Simulation summary

With r2SCAN, we obtain for CsNbWO6 (space group Imma) a calculated band gap of 3.13 eV. Measurements on CsNbWO6 (alloy, Fd-3m) find a band gap of 3.5 eV (diffuse reflectance).
With r2SCAN, we obtain for orthorhombic NbVCr (space group Imma, No. 74) a calculated band gap of 0.00 eV.
Calculations on C9H17B9FeO2 (space group P-1) with HSE06 yield a calculated band gap of 3.89 eV.
With r2SCAN, we obtain for Ba6AgIn3 (space group P21/m) a calculated band gap of 0.00 eV.
Calculations on monoclinic CaPu(PO4)2 (space group C2/m, No. 12) with r2SCAN+U yield a calculated band gap of 1.53 eV.
Calculations on orthorhombic Ba2CuSnS5 (space group Cmc2_1, No. 36) with HSE06 yield a calculated band gap of 0.00 eV.
With HSE06, we obtain for tetragonal BiMgO2F (space group P4mm, No. 99) a calculated band gap of 3.43 eV.
Calculations on monoclinic Ag3PoF7 (space group Cm, No. 8) with r2SCAN yield a calculated band gap of 2.60 eV.
Calculations on Na3Fe(NH3)(CN)5·7H2O (space group P-1) with HSE06 yield a calculated band gap of 5.51 eV.
With HSE06, we obtain for tetragonal Mg30MnVO32 (space group P4/mmm, No. 123) a calculated band gap of 3.23 eV.
With HSE06, we obtain for orthorhombic CsGdCdSe3 (space group Cmcm, No. 63) a calculated band gap of 3.11 eV. In experiments on it, the band gap is 2.54 eV (single crystal, (001) face).
Calculations on orthorhombic BaSrSiO4 (space group P2_12_12_1, No. 19) with HSE06 yield a calculated band gap of 6.63 eV.